Simulation summary

In the lab, TiTe (P63/mmc) shows a volume of 20.34 Å³/atom (diffraction). According to OFR2, NiAs-type titanium monotelluride (P63/mmc) has an average volume per atom of 20.8 Å³/atom.
At the r²SCAN level, rhombohedral KSbSeTe (R3m) shows an average volume per atom of 32.5 Å³/atom.